compound & symmetry & system & functional & result & experiment \\
\hline
ikunolite (Bi4S3) & R-3m & - & r2SCAN+rVV10 & bulk modulus 37 GPa & - \\
tetragonal indium aluminum phosphide InAlP₂ & P4̄m2 & - & DFT-HSE06 & net magnetic moment 0.0 μB per atom & - \\
cubic ThPtPb intermetallic & F4̄3m & - & r2SCAN+rVV10 & volume 27 Å³ per atom & - \\
tetragonal Ca₈Sb₅O₂I & I422 & face: (0 0 1) & r2SCAN, with faces that a learned potential relaxed and DFT didn't & formation energy of a 5 nm particle, from slabs that a learned potential relaxed and DFT didn't -1.464 eV per atom & - \\
hexagonal cobalt hafnium germanide Co₂HfGe & P6₃/mmc & - & DFT-r2SCAN & largest atomic moment 1.22 μB; magnetisation 0.00 T; size of the spin polarisation at Fermi level 0.00 %; lead of parallel spins over the best other order -44 meV per magnetic atom & - \\
tetragonal cobalt scandium oxide CoSc₂O₄ & P4₁22 & neutral O-site vacancy, O-rich & r2SCAN+U & formation energy 6.3 eV & - \\
BiSbO4 & Pnna & - & DFT-HSE06 & volume 13 Å³ per atom & BiSbO4 (C2/c): volume 12.86 Å³/atom (293 K, diffraction) \\
Pr3Tm2Ru2 & C2/c & (510) surface & DFT-r2SCAN & work function 3.1 eV & - \\